DFT results

Compound; Symmetry; Case; Theory; Remark; Result; expt.
CoSb6Te2; P-62m; -; PET-OMat-S (machine-learned potential); -; average volume per atom 27.0 Å³/atom; -
yttrium indium aluminum nitride YInAlN3; P3m1; -; optB88-vdW; -; bulk modulus 174 GPa; -
magnesium zinc tin oxide MgZnSn2O6; R3; +1% biaxial strain in the (0001) plane; rigid-ion Morse (force field); -; "strain energy 2.401 meV per atom; average in-plane normal stress (+ tensile, − compressive) 3.356 GPa"; -
Sn3TiHfS5Se5; P3m1; -; PBE0; -; calculated minimum direct band gap 1.451 eV; -
Nd2CuS4; I4/mmm; -; DFT (PBEsol); doubtful; "electronic density of states near the Fermi level (within about 0.2 eV) 0.882 states/eV per atom; spin polarization P close to the Fermi level 76.99 %"; -
Ni3Pt3GeSi2; P-6; -; PET-OMat-S (machine-learned potential); -; average volume per atom 13.2 Å³/atom; -
GeSi3C6; Cm; -; MACE-MPA-0 (machine-learned potential); "doubtful: this method may have relaxed the cell to another structure than the given one; without LO-TO splitting"; highest optical phonon frequency at Γ 874 1/cm; -
barium zirconium titanium oxide Ba2ZrTiO6; Pmm2; -0.75% uniaxial strain along [001]; DFT (r2SCAN); -; "lattice parameter a 4.123 angstrom; unit-cell parameter b 8.156 angstrom; unit-cell edge length c 4.144 angstrom; density 6.074 g/cm³; average distance from each atom to its closest neighbor 2.146 angstrom; minimum distance from Ba to its nearest neighbors 2.817 angstrom"; -
SiGe; P-6m2; -; DFT (PBE); -; average volume per atom 22.1 Å³/atom; -
Al; -; -; EAM (force field); -; bulk modulus 78 GPa; bulk modulus = 75.5 GPa (99.996% purity)
CsSn2PCl6; P4/mmm; -; PET-OMAD-S (machine-learned potential); without LO-TO splitting; highest optical phonon frequency at Γ 192 1/cm; -
ScNiSb; F-43m; on the lattice of LuNiSb; MACE-MPA-0 (machine-learned potential); without LO-TO splitting; highest optical phonon frequency at Γ 201 1/cm; -
hcp Au; -; -0.8% biaxial strain in the (11-20) plane; DFT (PBE); without LO-TO splitting; highest optical phonon frequency at Γ 135 1/cm; -
titanium molybdenum silicide TiMoSi; F-43m; -; WC; -; E_form 0.28 eV atom⁻¹; -
cubic SnSrO3; -; -; PET-MAD-S 1.6 (machine-learned potential); -; "Hill-averaged shear modulus G_H 102.0 GPa; polycrystalline Young's modulus (Hill) 252.4 GPa; C11 322.2 GPa; C12 79.59 GPa; C44 90.76 GPa; ν (Hill average) 0.238"; -
KLaSn2O6; Amm2; +2% biaxial strain in the (010) plane; DFT (PBE); -; CBM effective mass 0.18 mₑ; -
MgAgAs-type SnAuSc; -; +3% uniaxial strain along [001]; RPBE; doubtful: the gap is so narrow that the bands may be crossed or inverted; calculated bandgap 0.06 eV; -
tantalum vanadium nitride TaVN2; Imm2; -3% uniaxial strain along [010]; DFT (PBE); doubtful; electronic density of states near the Fermi level (within about 0.2 eV) 0.119 states/eV per atom; -
cesium platinum selenide CsPt2Se3; R-3m; on the lattice of CsPt2S3; LAK; -; CBM effective mass 0.37 mₑ; -
Pt2GeSi; Pmn2_1; +2% biaxial strain in the (010) plane; DFT (PBE); -; calculated bandgap 0.00 eV; -
PtPdGe2; P21/m; -; DFT (PBEsol); -; "minimum distance from Pd to its nearest neighbors 2.481 angstrom; maximum first-shell bond length around palladium 2.963 angstrom"; -
stishovite (SiO2); P4_2/mnm; -; HSE06@PBE; -; calculated minimum direct band gap 7.150 eV; optical gap = 8.75 eV (single crystal, 290 K, optical absorption threshold)
zinc-blende InP; F-43m; +2% biaxial strain in the (001) plane, other dimensions held; DFT (PBEsol); -; "strain energy 8.064 meV per atom; average in-plane normal stress (+ tensile, − compressive) 2.743 GPa"; -
GaBi; Pm-3m; -; DFT (PBE); -; "lattice parameter a 3.722 angstrom; density 8.976 g/cm³; average distance from each atom to its closest neighbor 3.223 angstrom; shortest interatomic distance involving Bi 3.223 angstrom"; -